ordered In0.5GaAl0.5O3 (C2/c) was studied in r²SCAN, where its volume equals 11.0 Å³/atom.
the scandium indium sulfide Sc2InS (R-3m) was studied in r2SCAN+rVV10, where its volume equals 20.7 Å³/atom.
In experiments on Ag2PbO2 (C2/c), the volume is 17.34 Å³/atom (diffraction). Within r²SCAN, the silver lead oxide Ag2PbO2 (C2/c) is found to have a volume of 17.7 Å³/atom.
the aluminum tin oxide AlSnO3 (P-31m) was studied in r²SCAN, where its volume equals 13.8 Å³/atom.
Within r²SCAN, Sb3Te2 (R-3m) is found to have a volume of 32.1 Å³/atom.
In experiments on BaSm2PtO5 (P4/mbm), the volume is 14.64 Å³/atom (diffraction). the barium samarium platinum oxide BaSm2PtO5 (P4/mbm) was studied in r²SCAN, where its volume equals 14.7 Å³/atom.
the lead palladium bromide PbPdBr6 (C2/c) was studied in r²SCAN, where its volume equals 30.6 Å³/atom.
Within r2SCANh, the magnesium chromium niobium oxide Mg2CrNb2O8 (C2/c) is found to have a volume of 11.2 Å³/atom.
Within r²SCAN, LiSiB (P63mc) is found to have a volume of 10.3 Å³/atom.
In the lab, ScRh (Pm-3m) shows a volume of 16.45 Å³/atom (diffraction). Within r²SCAN, B2 ScRh is found to have a volume of 16.5 Å³/atom.
Measurements on CaSnO3 (Pnma) find a volume of 12.42 Å³/atom (diffraction). orthorhombic CaSnO3 was studied in r2SCAN+rVV10, where its volume equals 12.3 Å³/atom.
the cadmium tin bismuth antimonide CdSnBiSb (R3m) was studied in r2SCAN+rVV10, where its volume equals 36.2 Å³/atom.
Within HSE, Mg2InSbN4 (Pmn21) is found to have a volume of 13.8 Å³/atom.
Within r2SCAN+D4, WSeS (P-3m1) is found to have a volume of 19.5 Å³/atom.
Within r²SCAN, Na2Pb(BO3)2 (R-3) is found to have a volume of 11.3 Å³/atom.
Within r²SCAN, ordered Rb1.5Na0.5CrO4 (P-3m1) is found to have a volume of 17.0 Å³/atom.
the titanium rhodium boride Ti2Rh6B (Fm-3m) was studied in r²SCAN, where its volume equals 13.4 Å³/atom.
Within r²SCAN, the calcium zirconium antimonide CaZrSb (P4/nmm) is found to have a volume of 26.8 Å³/atom.
Within r2SCAN+rVV10, the lanthanum nickel antimonide La4Ni3Sb8 (I-42m) is found to have a volume of 25.7 Å³/atom.
the Sr-Pt-Cu compound Sr4PtCu3 (Pmm2) was studied in GGA-PBEsol, where its volume equals 26.6 Å³/atom.
the titanium indium nitride Ti2InN (P63/mmc) was studied in r²SCAN, where its volume equals 14.3 Å³/atom.
Within r2SCAN+rVV10, Cs2HgAsI6 (Fm-3m) is found to have a volume of 41.2 Å³/atom.
Within r²SCAN, ZnAlPS (R3m) is found to have a volume of 20.0 Å³/atom.
Experimentally, In2Te3 (F-43m) has a volume of 35.18 Å³/atom (diffraction). Bi2Te3-type In2Te3 (R-3m) was studied in optB86b-vdW, where its volume equals 30.6 Å³/atom.
the rubidium silver lutetium fluoride Rb2AgLuF6 (I4/m) was studied in HSE, where its volume equals 18.8 Å³/atom.
Within rev-vdW-DF2, Ta3WTe2S6 (Imm2) is found to have a volume of 21.0 Å³/atom.
In the lab, Cu2GeSe3 (Cc) shows a volume of 21.48 Å³/atom (293 K, diffraction). orthorhombic Cu2GeSe3 was studied in r²SCAN, where its volume equals 21.6 Å³/atom.
Experimentally, NaScCl4 (Pbcn) has a volume of 25.52 Å³/atom (diffraction). Within HSE, the sodium scandium chloride NaScCl4 (Pbcn) is found to have a volume of 26.4 Å³/atom.
Experimentally, Cu3(PO4)2 (P-1) has a volume of 10.82 Å³/atom (diffraction). Cu3(PO4)2 (P-1) was studied in r2SCAN+U, where its volume equals 10.8 Å³/atom.
the Ti-Ru compound Ti5Ru (P4/mmm) was studied in r²SCAN, where its volume equals 16.4 Å³/atom.
Within r2SCANh, CdZnGe2P4 (I-4) is found to have a volume of 21.1 Å³/atom.
Mg3GeO5 (P63mc) was studied in r²SCAN, where its volume equals 11.3 Å³/atom.